{"compound": "Cr3Si-type Nb3Sb", "method": "DFT (r2SCAN)", "volume [A^3/atom]": 18.4, "experiment": "volume 18.19 Å³/atom (diffraction)"}